{"compound": "BaBrO2(ClO2)", "space_group": "Cm", "method": "r2SCAN meta-GGA", "ΔHf [eV atom⁻¹]": -0.80}
{"compound": "cubic PdGeS", "space_group": "P213", "method": "r²SCAN, of the electrons alone, at long wavelengths", "RI": 5.064, "birefringence δ": 0.000}
{"compound": "trigonal lithium nitride hydride", "space_group": "P3m1", "method": "r2SCAN meta-GGA", "atomic volume [Å³/atom]": 11.0, "experimental value": "Li4NH (I41/a): volume = 9.79 Å³/atom (293 K, diffraction)"}
{"compound": "YPd2B2C", "space_group": "I4/mmm", "method": "r2SCAN meta-GGA", "crystal density [g/cm³]": 7.33, "decomposition energy (negative if stable) [meV atom⁻¹]": 64, "crystal binding energy relative to isolated atoms [eV atom⁻¹]": 5.94, "N(EF) [per eV per atom]": 0.47}
{"compound": "rhombohedral Th2CP", "space_group": "R-3m", "method": "r2SCAN meta-GGA", "electrical resistivity of a square nanowire 8 nm wide at room temperature (r2SCAN) [micro-ohm cm]": 69.2}
{"compound": "monoclinic KNaRhH5", "space_group": "Cm", "method": "r2SCAN meta-GGA", "r2SCAN electronic dielectric constant": 4.28}
{"compound": "hexagonal Zr2SnB", "space_group": "P63/mmc", "method": "r²SCAN+rVV10", "ΔHf [eV atom⁻¹]": -0.69}
{"compound": "monoclinic Rb2K(TeO3)F", "space_group": "Cm", "method": "r2SCAN meta-GGA", "crystal density [g/cm³]": 3.91, "decomposition energy (negative if stable) [meV atom⁻¹]": 4, "crystal binding energy relative to isolated atoms [eV atom⁻¹]": 3.69}
{"compound": "hexagonal MoNiP2", "space_group": "P63/mmc", "method": "r2SCAN meta-GGA", "bandwidth of hyperbolic dispersion [eV]": 0.00, "C* (CIE L*C*h)": 3, "lightness L*": 75, "CIELAB a*": 2, "yellowness (b*)": -2, "minimum plasma energy over polarizations [eV]": 3.34}
{"compound": "rhombohedral Na7SbS6", "space_group": "R3", "method": "HSE06 hybrid DFT", "calculated band gap Eg [eV]": 1.72}
{"compound": "trigonal Al5Si5C6N4", "space_group": "P3m1", "method": "PBEsol, at 300 K with vibrations", "V(300 K) from PBEsol including phonons [Å³/atom]": 10.66}
{"compound": "defect chalcopyrite CdGa2S4", "space_group": "I-4", "method": "HSE06 hybrid DFT", "atomic volume [Å³/atom]": 23.1, "experimental value": "volume = 22.37 Å³/atom (diffraction)"}
{"compound": "hexagonal ScNbSn", "space_group": "P63/mmc", "method": "r2SCAN meta-GGA", "crystal density [g/cm³]": 6.95, "decomposition energy (negative if stable) [meV atom⁻¹]": 294, "crystal binding energy relative to isolated atoms [eV atom⁻¹]": 4.79, "N(EF) [per eV per atom]": 0.22}
{"compound": "Ag2InAlTe4", "space_group": "I-4", "method": "DD-RSH-CAM with spin-orbit coupling", "calculated band gap Eg [eV]": 1.61}
{"compound": "orthorhombic LiCm2HO3", "space_group": "Immm", "method": "r2SCAN meta-GGA", "ΔHf [eV atom⁻¹]": -2.64}
{"compound": "ThPI", "space_group": "Pmmn", "method": "r²SCAN+D4", "conduction-band density of states effective mass [m0]": 4.03, "closest approach in energy of the next band to the lowest conduction band in the vicinity of the CBM [eV]": 0.15, "smallest principal value of the conduction-band effective mass tensor [m0]": 0.59, "vertical energy gap from the conduction band edge to the next band up [eV]": 0.22, "hole density-of-states effective mass [m0]": 1.01, "smallest separation ΔE_min to the next band for near-edge hole states [eV]": 0.74}
{"compound": "cubic ScNi4Au", "space_group": "F-43m", "method": "r2SCAN meta-GGA", "crystal density [g/cm³]": 10.23, "decomposition energy (negative if stable) [meV atom⁻¹]": -18, "crystal binding energy relative to isolated atoms [eV atom⁻¹]": 4.72, "N(EF) [per eV per atom]": 0.85}
{"compound": "rhombohedral SnF3", "space_group": "R-3", "method": "HSE06 hybrid DFT", "calculated band gap Eg [eV]": 4.49}
{"compound": "monoclinic Ge2As2Te", "space_group": "Cc", "method": "r²SCAN+D4", "net magnetization [μ_B/atom]": 0.00}
{"compound": "Ti5B4N3", "space_group": "P-3m1", "method": "r2SCAN meta-GGA", "crystal density [g/cm³]": 4.99, "decomposition energy (negative if stable) [meV atom⁻¹]": 30, "crystal binding energy relative to isolated atoms [eV atom⁻¹]": 6.71, "N(EF) [per eV per atom]": 0.37}
{"compound": "tetragonal KNaAu2H6", "space_group": "P4/nmm", "method": "r²SCAN with independent particles and HSE06's gap", "theoretical maximum solar cell efficiency for a film 50 nm thick [%]": 24.6}
{"compound": "tetragonal HgZn3O4", "space_group": "I-4m2", "method": "DD-r²SCANH with spin-orbit coupling", "calculated band gap Eg [eV]": 2.94}
{"compound": "monoclinic TlPaOCl4", "space_group": "C2/m", "method": "r²SCAN+rVV10", "maximum phonon frequency ω_max at the Gamma point (no NAC) [1/cm]": 432, "dominant Raman peak position (120–400 cm⁻¹ window) [1/cm]": 313, "scattering efficiency S of the strongest band at Raman shifts from 120 to 400 cm⁻¹ [10⁻⁹ per cm and steradian]": 360.6, "total Raman dS/dΩ (non-LO modes, 120–400 cm⁻¹) [10⁻⁹ per cm and steradian]": 562.0, "integrated intensity of the strongest Raman peak between 120 and 400 cm⁻¹ relative to the whole spectrum [%]": 38}
{"compound": "tetragonal NaZn4P3", "space_group": "P4/mmm", "method": "r²SCAN+rVV10", "net magnetization [μ_B/atom]": 0.00}
{"compound": "monoclinic Li3(N3)Br2", "space_group": "C2/m", "system": "compare: mixture", "method": "DFT (PBEsol)", "volume calculated with the PBEsol functional [Å³/atom]": 15.43, "PBEsol formation energy [eV atom⁻¹]": -0.871}
{"compound": "monoclinic InTeBr", "space_group": "P21/c", "method": "r²SCAN+rVV10", "electron band mass [m0]": 0.63}
{"compound": "KSnAs3O6", "space_group": "R3", "method": "r2SCAN meta-GGA", "net magnetization [μ_B/atom]": 0.00}
{"compound": "Li4HgP2", "space_group": "R-3m", "method": "r²SCAN+rVV10", "net magnetization [μ_B/atom]": 0.00}
{"compound": "cubic CaTl3", "space_group": "Pm-3m", "method": "PBEsol with the coupling to phonons", "electronic specific heat coefficient γ [mJ/(mol K²)]": 8.55}
{"compound": "zincblende aluminum antimonide", "method": "r²SCAN+rVV10 with independent particles and r²SCAN+rVV10's gap, where absorption reaches 1 per μm", "remark": "by direct transitions alone, 0.73 eV above the indirect gap", "photon energy at α = 1 × 10⁴ cm⁻¹ [eV]": 2.17}
{"compound": "monoclinic Ac2SnTe4Se3", "space_group": "P21/m", "method": "r²SCAN+rVV10", "calculated band gap Eg [eV]": 0.00}
{"compound": "monoclinic arsenic oxychloride", "space_group": "P21", "method": "r2SCAN meta-GGA", "atomic volume [Å³/atom]": 23.7}